Calculated properties

rhombohedral CuO2Sm (space group R-3m) by hybrid DFT (HSE06) → ΔEf -2.43 eV atom⁻¹
CrB-type NbB (space group Cmcm), (010) surface by RPBE (remark: on (010), C next to B and Nb, O to Nb) → activation barrier Ea for CO(ads) dissociation calculated with the RPBE functional 0.53 eV, CO dissociation TS energy (RPBE) -2.39 eV, RPBE dissociative adsorption energy of CO (adjacent fragments) -2.77 eV
(NSF3)15(PSF3) (space group Cm) by HSE06+D3 → magnetization M 0.00 μB/atom
orthorhombic SSe2Tl2 (space group Cmc21) by r2SCAN+rVV10 (remark: with spin-orbit coupling) → energy relative to the most stable decomposition products 75 meV per atom
orthorhombic Al2MgPt (space group Cmcm) by DFT (r2SCAN) → shear modulus μ 47 GPa, E 124 GPa
tetragonal SZr3(121) surface (space group P42/n) by r2SCAN+rVV10 → work function Φ 3.66 eV
La8Ir24Ga15Al (space group Cmm2), (001) surface by DFT (r2SCAN) → E_surf 1.82 J/m2
orthorhombic CuGeHf(010) surface (space group Pnma) by PET-MAD → adsorption energy of intact CO from a machine-learned potential, with geometries optimized by the same potential -2.45 eV
tetragonal Ni2PrSi2 (space group I4/mmm) by DFT (r2SCAN) → bulk elastic modulus 132 GPa
orthorhombic As2InRb3 (space group Ibam) by r2SCAN+rVV10 → bulk elastic modulus 17 GPa
Li3BN2 (space group P42/mnm) by hybrid DFT (HSE06) → ΔEf -0.86 eV atom⁻¹ [measured: formation enthalpy -534.5 kJ/mol (high-temperature oxide melt drop solution calorimetry)]
chalcopyrite AlCuTe2(110) surface by band alignment (HSE06, as a correction to r2SCAN+rVV10) → HSE06 limiting barrier height for carriers from CdTe -0.31 eV, hybrid-functional (HSE06) hole barrier ΔEv from CdTe for the most stable surface -0.31 eV, HSE06 CBO vs. CdTe at the lowest-energy facet 1.00 eV
hexagonal Hg2INaO2 (space group P6222) by r2SCAN+rVV10 → ΔEf -0.84 eV atom⁻¹
PdF2-type F2Mg(221) surface by r2SCAN+rVV10 → E_surf 0.99 J/m2
Ce3Ta2N6 (space group I4/mmm) by DFT (r2SCAN) → ΔEf -1.62 eV atom⁻¹
orthorhombic BiNZr3 (space group Cmcm) by DFT (r2SCAN) → volume 19.0 A^3/atom